Computed values

Sr<sub>2</sub>ZnSn<sub>2</sub>OS<sub>6</sub> (P-42<sub>1</sub>m) by DFT (PBEsol) -> cell length a 9.624 Å, c-axis lattice parameter 6.274 Å [lab value: a = 9.664, c = 6.33 Å (tetragonal)]
PdGa (P2<sub>1</sub>3) by SCAN -> volume per atom 14.5 Å^3/atom [lab value: volume = 14.68 Å³/atom (295 K, diffraction)]
CaFeSi2O6 (C2/c) by HSEsol -> ε<sub>s</sub> 9.2 [lab value: static permittivity = 9 (hedenbergite)]
alpha-Mg by B3LYP -> elastic tensor component C<sub>33</sub> 66.0 GPa, elastic tensor component C<sub>44</sub> 21.1 GPa, elastic tensor component C<sub>66</sub> 18.1 GPa [lab value: C33 = 61.7 GPa (experimental value quoted from the AIP Handbook), C44 = 16.4 GPa (hcp, single crystal), C66 = 17.38 GPa (hcp, 240 K)]
NaCl-type KI by RPBE (remark: of the electrons alone, at long wavelengths) -> n 1.61, birefringence 0.000 [lab value: refractive index = 1.677 (cubic, at 589 nm, 298 K)]
Th3P4-type La<sub>3</sub>Se<sub>4</sub> by HSE06 hybrid DFT -> Debye temperature θ<sub>D</sub> 208 K [lab value: Debye temperature = 195 K (calorimetric)]
Cr2AlC MAX phase (P63/mmc) by revPBE -> v<sub>L</sub> 8.02 km s⁻¹, shear-wave speed 4.92 km s⁻¹, Debye temperature θ<sub>D</sub> 720 K [lab value: longitudinal speed of sound = 8000 m/s (approximate, from two later studies), transverse speed of sound = 4.45 km/s (polycrystal, ultrasonic speeds of sound), Debye temperature = 644 K (polycrystal, from elastic constants, ultrasonic speeds of sound)]
rock-salt CsH (Fm-3m) by PET-MAD (a learned potential that was trained on r2SCAN), at its own relaxed structure and not DFT's -> enthalpy of formation -0.26 eV atom⁻¹ [lab value: formation enthalpy = -54 kJ/mol, or -0.28 eV/atom (cubic, 298 K)]
NaInSe2 (R-3m), on the r2SCAN structure by HSE06 with spin-orbit coupling -> calculated VBM–CBM gap 1.78 eV
rocksalt TbN by DFT (PBEsol) -> enthalpy of formation -1.78 eV atom⁻¹ [lab value: formation enthalpy = -350 kJ/mol (powder, 298 K, oxide melt solution calorimetry)]
hexagonal LiIO<sub>3</sub> by B3LYP -> ε<sub>∞</sub> 3.11 [lab value: electronic permittivity = 3.61 (in the basal plane, measured optical dielectric tensor)]
Pd<sub>3</sub>P<sub>2</sub>S<sub>8</sub> (P-3m1) by r2SCANh -> calculated E<sub>g</sub> (direct) 2.59 eV
scheelite SrWO<sub>4</sub> (I4<sub>1</sub>/a) by DFT-LDA -> highest zone-center phonon frequency with LO-TO splitting 927 1/cm
CsSCN (Pnma) by BLYP (remark: it relaxed far from the starting structure) -> cell length a 8.547 Å, b-axis lattice constant 7.484 Å, c-axis lattice parameter 8.916 Å [lab value: a = 7.978, b = 6.332, c = 8.332 Å (diffraction, on the paper's own axes)]
zircon-type LuPO4 (I41/amd) by vdW-DF-cx -> orientation-averaged shear modulus G 72.2 GPa, orientation-averaged Young's modulus 188 GPa, Poisson's ratio (polycrystalline average) 0.300, elastic tensor component C<sub>11</sub> 296 GPa, elastic tensor component C<sub>12</sub> 31.5 GPa, elastic tensor component C<sub>13</sub> 103 GPa [lab value: shear modulus = 73.3 GPa (Hill average of elastic constants measured by Brillouin scattering), Young's modulus = 192.1 GPa (Hill average of elastic constants measured by Brillouin scattering), Poisson's ratio = 0.31 (Hill average of elastic constants measured by Brillouin scattering), C11 = 320 GPa (Brillouin scattering), C12 = 36 GPa (Brillouin scattering), C13 = 115 GPa (Brillouin scattering)]
SrGeO3 (Pm-3m) by r2SCAN0 -> calculated E<sub>g</sub> (direct) 4.30 eV [lab value: smallest direct gap = 3.5 eV (cubic perovskite)]
Na<sub>2</sub>MnGe<sub>2</sub>Se<sub>6</sub> (I4/mcm) by revPBE -> enthalpy of formation -0.58 eV atom⁻¹
ζ-Fe2N-type V<sub>2</sub>C by RPBE -> cell length a 4.576 Å, b-axis lattice constant 5.765 Å, c-axis lattice parameter 5.059 Å [lab value: a = 4.57, b = 5.742, c = 5.026 Å (diffraction, on the paper's own axes)]
defect chalcopyrite CdIn<sub>2</sub>Te<sub>4</sub> (I-4) by rVV10 -> volume per atom 36.8 Å^3/atom [lab value: volume = 34.10 Å³/atom (diffraction)]
beta-PbF<sub>2</sub> by HSE06+D3 -> enthalpy of formation -2.38 eV atom⁻¹ [lab value: formation enthalpy = -161.6 kcal/mol (β, 298 K)]
EuB<sub>6</sub> (Pm-3m) by r2SCAN meta-GGA -> net magnetization 0.98 Bohr magnetons per atom [lab value: net moment = 1 μB/atom]
C15 SmRh<sub>2</sub> by DFT (PBE) -> volume per atom 18.4 Å^3/atom [lab value: volume = 17.61 Å³/atom (diffraction)]
Os<sub>2</sub>Si<sub>3</sub> (Pbcn) by rVV10 -> cell length a 11.337 Å, b-axis lattice constant 9.090 Å, c-axis lattice parameter 5.669 Å [lab value: a = 11.094, b = 8.927, c = 5.551 Å (diffraction, on the paper's own axes)]
1:2 ordered perovskite Ba<sub>3</sub>MgTa<sub>2</sub>O<sub>9</sub> by r2SCAN0 (remark: of the electrons alone, at long wavelengths) -> n 1.97, birefringence 0.0195